Simulation summary

Formula	Symmetry	Functional	Result	experiment
Pb2MgSn2S5	R-3m	GGA-PBEsol	E_f -0.67 eV/atom	-
hexagonal close-packed elemental rubidium	-	GGA-PBEsol	longitudinal wave speed cL in a polycrystal 1.576 km/s; S-wave velocity of the polycrystalline material 0.722 km/s; Debye temperature from elastic constants 54.76 K	Rb (Im-3m): longitudinal speed of sound = 1.43 km/s (298 K), Debye temperature = 56.5 K (compiled low-temperature limit); Rb (bcc, Im-3m): transverse speed of sound = 770 m/s
Hg4SeS3	#38	Stillinger-Weber (force field)	cell volume per atom 27.8 A^3/atom	-
Ge2Bi2STe4	#160	DFT-LDA	cell volume per atom 28.5 A^3/atom	-